crystal	space group	functional	result	measured
KNaTe	Pnma	r2SCAN+rVV10	calculated VBM–CBM gap 2.66 eV	-
Ni2MnF6	P42/mnm	GGA-PBEsol	volume 11.5 A^3/atom	-
Li6NI3	I4/m	derived from G0W0@HSE06	Eg(G0W0) − Eg(HSE06) 0.94 eV	-
As	R3	r2SCAN+rVV10	D_calc 5.55 g/cm^3; E_hull (compound itself excluded from the hull) 109 meV per atom; atomisation energy per atom 2.95 eV/atom; density of states at the Fermi energy 0.41 per eV per atom	As (R-3m): cohesive energy 2.96 eV per atom; As (grey, trigonal, R-3m): density 5.73 g/cm³ (298 K)
SrGa2Te4	I422	r2SCAN meta-GGA	calculated VBM–CBM gap 0.71 eV	SrGa2Te4 (I4/mcm): band gap 0.93 eV (powder, 295 K, diffuse reflectance)
anti-K2NiF4-type Ca4Sb2O	-	diffusion Monte Carlo on cohesion (with LDA's fixed nodes)	atomisation energy per atom calculated with diffusion QMC 3.95 eV/atom	-
VS2Br2	P-1	r2SCAN+rVV10	volume 23.3 A^3/atom	-
H2As4O2S3	P1	r2SCAN+D4	magnetic moment per atom 0.00 μ_B/atom	-
LiAlC	R-3m	r2SCAN+rVV10	volume 10.2 A^3/atom	-
CaBi2F8	I4/mmm	r2SCAN meta-GGA	D_calc 5.85 g/cm^3; E_hull (compound itself excluded from the hull) 72 meV per atom; atomisation energy per atom 4.23 eV/atom	-
RaIBr	Pnma	HSE06 with spin-orbit coupling	offset of the lowest direct bandgap above the fundamental bandgap (HSE06 hybrid functional with spin–orbit interaction) 0.00 eV; HSE06 band gap reduction due to spin-orbit coupling 0.32 eV	-
Ru7B6P	P-6	r2SCAN meta-GGA	ΔHf -0.36 eV/atom	-
Heusler ScPd2In	-	r2SCAN meta-GGA	shear modulus of elasticity 44 GPa; Young's modulus E 119 GPa	-
Co2B2O5	P-1	HSE06 hybrid DFT	calculated minimum direct energy gap 4.56 eV	-
ErS2	P21/c	GGA-PBEsol	volume 18.8 A^3/atom	-
KSi3O5N	P21	HSE06 hybrid DFT	calculated VBM–CBM gap 6.56 eV	-